DFT results

crystal	symmetry	theory	remark	calculated band gap [eV]	measured
AuCu3Pd2	P4/mmm	DFT-r2SCAN	-	0.0	-
Cr(NH3)2HP2O7·3H2O	P-1	DFT-HSE06	-	5.8	-
NH4Be2(BO3)F2	R3	DFT-HSE06	-	8.1	NH4Be2(BO3)F2 (R32): optical gap 8.12 eV (UV absorption edge)
Rb2CmF6	P-62m	DFT-r2SCAN	-	0.3	-
C15H18ClNO	P21	DFT-HSE06	-	5.2	-
SnZr	Pnma	DFT-HSE06	-	0.0	-
EuPd2S4O16	C2/m	DFT-HSE06	-	0.3	-
FeMn3Sc2	Cmcm	DFT-r2SCAN	-	0.0	-
AlGa7O12	P-1	GW (G0W0@r2SCAN)	-	5.2	-
InAl2CrSe6	C2/c	DFT-r2SCAN	-	1.0	-
Li4Tb3ErTe8	R-3m	DFT-HSE06	4f levels left out	1.5	-
InCu3Sr2Ge4	P-4m2	DFT-r2SCAN	-	0.0	-
WCs6P4	P63mc	r2SCAN+rVV10	-	0.6	-
Ga11O15N	P1	DFT-HSE06	-	3.5	-
RhKTeO6	P312	DFT-r2SCAN	-	0.4	-
Cs2SiO2(OH)2	P-1	DFT-r2SCAN	-	4.6	-
Rb3NaSe2	Ibam	DFT-HSE06	-	2.7	-
ErPrCs2Se4	P2/m	r2SCAN+rVV10	4f levels left out	2.0	-
Ga3AlO6	P-1	DFT-HSE06	-	4.6	Al0.5Ga1.5O3 (alloy, monoclinic beta, C2/m): band gap 5.15 eV (film, XPS energy loss onset)
AmV2P4O14	P-1	DFT-HSE06	-	0.2	-
Cu2Tl3Br2Cl5	I4/mmm	r2SCAN+rVV10	-	0.0	-
ScNpZrO6	P42nm	DFT-HSE06	-	3.2	-
GaCs2H3P4O14	P21/c	DFT-HSE06	-	7.1	-
rock salt lanthanum mononitride	-	GW (G0W0@HSE06)	-	0.9	-